{"formula": "MgOsO4", "sg": "Pnc2", "xc": "TM", "calculated band gap E_g [eV]": 0.00}
{"formula": "SrInO6I", "sg": "P312", "xc": "r2SCAN+D3(BJ)-ATM", "m_e* [m0]": 0.49}
{"formula": "Hf2CuH2", "sg": "I4/mmm", "xc": "hybrid DFT (HSE06)", "remark": "doubtful: it relaxed to a cell whose proportions differ from the given one's by over 8%", "enthalpy of formation [eV/atom]": -0.34}
{"formula": "Mg3BN3 (magnesium boron nitride)", "sg": "P63/m", "case": "at 3 GPa", "xc": "DFT (r2SCAN)", "minimum optical phonon frequency ω_min at the Γ point (imaginary modes negative) [cm⁻¹]": 248.6, "average lattice thermal conductivity at 300 K [W/mK]": 17.83, "300 K lattice thermal conductivity (LTC) transverse to the c axis [W/mK]": 17.65, "κ_L along the c axis at 300 K [W/mK]": 18.18, "isotropic average of the lattice thermal conductivity tensor at 300 K in the absence of isotopic disorder [W/mK]": 18.46}
{"formula": "Sn2GeSi2", "sg": "R-3m", "case": "+1.6% biaxial strain in the (0001) plane, other dimensions held", "xc": "mBEEF", "average DOS within approximately ±0.2 eV of the Fermi level [states/eV per atom]": 0.063}
{"formula": "CsCl-type YAl", "xc": "DFT (r2SCAN)", "average volume per atom [A^3/atom]": 23.4}
{"formula": "Cu3ZnO4", "sg": "P-43m", "xc": "hybrid DFT (HSE06)", "enthalpy of formation [eV/atom]": -0.43}
{"formula": "Au3TaTe4", "sg": "P-43m", "xc": "SCAN", "enthalpy of formation [eV/atom]": -0.33}
{"formula": "ZrTeS4", "sg": "P2/m", "xc": "DFT (r2SCAN)", "remark": "doubtful: it includes the strain energy of another functional's geometry", "enthalpy of formation [eV/atom]": -0.87}
{"formula": "CaBiS2Br", "sg": "C2/m", "case": "+2% biaxial strain in the (010) plane", "xc": "DFT (PBEsol)", "energy relative to the unstrained structure [meV/atom]": 3.952, "average in-plane stress (tensile positive) [GPa]": 1.142}
{"formula": "LiLa2RuO6", "sg": "C2/m", "xc": "DFT (PBEsol)", "remark": "not the ground state", "enthalpy of formation [eV/atom]": -2.50}
{"formula": "TiSiO4 (titanium orthosilicate)", "sg": "F-43m", "xc": "MACE-MPA-0 (machine-learned potential)", "longitudinal acoustic velocity (polycrystalline average) [km/s]": 8.711, "transverse sound velocity v_t of the polycrystalline aggregate [km/s]": 3.796, "Debye characteristic temperature from elastic data [K]": 463.5}
{"formula": "SrCuBiF", "sg": "P4/nmm", "xc": "hybrid DFT (HSE06)", "enthalpy of formation [eV/atom]": -1.69}
{"formula": "Hf4ZrTiN4", "sg": "P2/m", "xc": "DFT (PBEsol)", "longitudinal acoustic velocity (polycrystalline average) [km/s]": 5.786, "transverse sound velocity v_t of the polycrystalline aggregate [km/s]": 3.354, "Debye characteristic temperature from elastic data [K]": 467.7}
{"formula": "CsAuPbTe2", "sg": "Cmme", "xc": "r2SCAN+D3(BJ)", "calculated band gap E_g [eV]": 0.76}
{"formula": "Y2NiPtC", "sg": "P4/mmm", "xc": "r2SCAN+rVV10", "average volume per atom [A^3/atom]": 17.5}
{"formula": "SrLa", "sg": "P-3m1", "xc": "r2SCAN+SOC", "remark": "doubtful", "Fermi velocity averaged over the Fermi surface [10⁵ m/s]": 1.986}
{"formula": "ZrS2 (zirconium disulfide)", "sg": "P63mc", "case": "-1.5% biaxial strain in the (0001) plane", "xc": "r2SCAN+D3(BJ)", "minimum optical phonon frequency ω_min at the Γ point (imaginary modes negative) [cm⁻¹]": 24.09}
{"formula": "CH2N4", "sg": "P1", "xc": "rVV10", "remark": "doubtful", "lattice parameter a [angstrom]": 3.587, "length of lattice vector b [angstrom]": 4.650, "measured": "a = 3.725, b = 4.773, c = 4.936 Å (293 K, X-ray diffraction, on the paper's own axes)"}
{"formula": "MgIn2SnAs4", "sg": "I-42m", "case": "at 1 GPa", "xc": "PBEsol+D3(BJ)", "average volume per atom [A^3/atom]": 26.5}
{"formula": "C2F6O3", "sg": "P-1", "case": "at 4.5 GPa", "xc": "HSE06+D3(BJ)", "minimum optical phonon frequency ω_min at the Γ point (imaginary modes negative) [cm⁻¹]": 54.44}
{"formula": "La2PtZn", "sg": "Amm2", "xc": "DFT (r2SCAN)", "mass density [g/cc]": 8.483, "mean nearest-neighbor separation [angstrom]": 2.955, "lattice parameter a [angstrom]": 4.570, "length of lattice vector b [angstrom]": 4.047, "unit-cell parameter c [angstrom]": 11.39, "average of the 7 shortest interatomic distances from the La site [angstrom]": 3.160}
{"formula": "KRhS2", "sg": "R-3m", "case": "on the lattice of AgRhS2", "xc": "TASK", "calculated band gap E_g [eV]": 1.40}
{"formula": "Rb2SrMgBi2", "sg": "P-4m2", "xc": "hybrid DFT (HSE06)", "mass density [g/cc]": 4.645, "mean nearest-neighbor separation [angstrom]": 3.438, "lattice parameter a [angstrom]": 5.324, "unit-cell parameter c [angstrom]": 8.840, "average of the 13 shortest interatomic distances from the Rb site [angstrom]": 4.191}
{"formula": "Be3Zn2Se2Te3", "sg": "R3m", "xc": "LDA+U", "hole effective mass (harmonic mean over directions) [m0]": 0.336}
{"formula": "ZrNbMo2Ge2", "sg": "P4mm", "xc": "DFT (PBEsol)", "minimum optical phonon frequency ω_min at the Γ point (imaginary modes negative) [cm⁻¹]": 106.9}
{"formula": "C4N6", "sg": "Cmce", "xc": "rVV10", "average volume per atom [A^3/atom]": 13.5, "measured": "volume = 14.21 Å³/atom (150 K, diffraction)"}
{"formula": "Cd6Te5Se", "sg": "P31m", "xc": "hybrid DFT (HSE06)", "average volume per atom [A^3/atom]": 34.2}
{"formula": "B4PAs2Sb", "sg": "Pmm2", "case": "+0.5% biaxial strain in the (100) plane", "xc": "DFT (r2SCAN)", "average volume per atom [A^3/atom]": 14.3}
{"formula": "CaTe", "sg": "Pm-3m", "xc": "PBE0", "calculated direct band gap [eV]": 1.062}
{"formula": "HgZnS2", "sg": "P3m1", "xc": "DFT (PBEsol)", "elastic stiffness constant C13 [GPa]": 47.88, "elastic stiffness constant C33 [GPa]": 127.9, "elastic stiffness constant C44 [GPa]": 19.80, "VRH Poisson's ratio": 0.349, "longitudinal acoustic velocity (polycrystalline average) [km/s]": 3.947, "transverse sound velocity v_t of the polycrystalline aggregate [km/s]": 1.901}
{"formula": "InGa2", "sg": "Fd-3m", "xc": "DFT (r2SCAN)", "enthalpy of formation [eV/atom]": 0.14}